Calculated properties

Cd5HgS3Se3 in Pm, #6; revPBE+D3(BJ); V/N: 27 Å^3/atom
In2Ga2SSe3 in P3m1, #156; r²SCAN+D3(BJ); V/N: 26 Å^3/atom
MgHg3S4 in P3m1; PBEsol; V/N: 25 Å^3/atom
zinc-blende cuprous chloride; PET-OMat-S (machine-learned potential); V/N: 20 Å^3/atom [lab value: volume = 19.90 Å³/atom (diffraction)]
HfTiSi4 in F222, #22; PBE; V/N: 15 Å^3/atom
TiAg in P4/nmm, #129; r²SCAN; V/N: 17 Å^3/atom [lab value: TiAg (P4/mmm): volume = 17.17 Å³/atom (diffraction)]
CuAgAl2S2Se2 in P1; PBE; V/N: 22 Å^3/atom
Rb2Sn4Cl5Br5 in Cm; PBEsol; V/N: 29 Å^3/atom
SiSn in P6_3/mmc, #194; PBEsol; V/N: 22 Å^3/atom
Li2MnCoP2 in P-4m2, #115; SevenNet-l3i5 (machine-learned potential); V/N: 13 Å^3/atom
AlGaZnO4 in Imma; r²SCAN; V/N: 10 Å^3/atom
Ge3Si in P3m1, #156; PBEsol; V/N: 22 Å^3/atom
Mn2Fe3 in Immm, #71; PET-OMat-S (machine-learned potential); V/N: 11 Å^3/atom
In2PN in P-4m2, #115; PBEsol; V/N: 20 Å^3/atom
K5AuSb2 in R-3m, #166; PBE; V/N: 37 Å^3/atom
SnBiSbTe4 in R3m, #160; rev-vdW-DF2; V/N: 33 Å^3/atom